Calculated properties

Q: What does r2SCAN give for TiSi2O6 in No. 5?
A: The formation energy is -3.1 eV per atom.

Q: What does r2SCAN give for full-Heusler MnNi2Sb?
A: The elastic constant C12 is 145.7 GPa, the elastic constant C44 is 78.37 GPa, the largest spin moment on one atom is 3.862 μB and the Poisson's ratio (Hill average) is 0.408.

Q: What does PET-OMat-S (machine-learned potential) give for KFeHf2O6 (potassium iron hafnium oxide) in No. 47 (remark: without LO-TO splitting)?
A: The highest zone-center phonon frequency is 710 cm⁻¹.

Task: estimate the PBE+D3(BJ) result for Mo2SSe2Te in No. 156.
Answer: formation energy -0.6 eV per atom

Task: estimate the PBEsol result for Li4SnSiAs4 in No. 38 (remark: doubtful).
Answer: lattice constant c 10.64 Å

Q: What does LDA give for Hf2WVO8 (hafnium tungsten vanadium oxide) in No. 65 (+2% biaxial strain in the (100) plane)?
A: The net magnetic moment is 0.2 μB per atom.

Q: What does PBEsol give for zinc blende CdSe (+0.75% shear strain between [001] and [110])?
A: The calculated band gap is 0.5 eV.
In experiments on unstrained CdSe (zincblende, F-43m), the band gap is 1.7 eV (300 K).

Task: estimate the PBEsol result for LiNbO3 (lithium niobium oxide) in No. 12 (+1.6% uniaxial strain along [010]).
Answer: volume 12 Å³ per atom
When unstrained LiNbO3 (R3c) is measured, the volume is 10.62 Å³/atom (diffraction).

Q: What does WC give for SnSi4C3Ge2 in No. 160 (at 8 GPa)?
A: The volume is 15 Å³ per atom.

Task: estimate the PET-MAD-S 1.6 (machine-learned potential) result for intermetallic BaSrSn6 in No. 225.
Answer: bulk modulus 41 GPa

Task: estimate the r2SCAN result for SnGe3 (tin germanide) in No. 115 (+1% uniaxial strain along [110]).
Answer: calculated band gap 0.0 eV

Q: What does PBEsol give for GaInBN3 in P3m1?
A: The volume is 11 Å³ per atom.

Q: What does LDA give for InSbAl2As4 in No. 6?
A: The volume is 25 Å³ per atom.

Task: estimate the PBEsol result for Li2HfMoO6 (lithium hafnium molybdenum oxide) in No. 146 (+0.8% biaxial strain in the (0001) plane).
Answer: energy relative to the unstrained cell 1.170 meV/atom and mean in-plane stress, positive in tension 2.350 GPa

Q: What does PBE give for AlTaO4 (aluminum tantalum oxide) in No. 12 (+1.5% biaxial strain in the (001) plane, other dimensions held) (remark: doubtful)?
A: The mean electron effective mass is 1.37 electron masses.

Task: estimate the PBEsol result for anatase TiO2 in No. 141 (-0.5% biaxial strain in the (110) plane).
Answer: energy relative to the unstrained cell 0.445 meV/atom and mean in-plane stress, positive in tension -1.084 GPa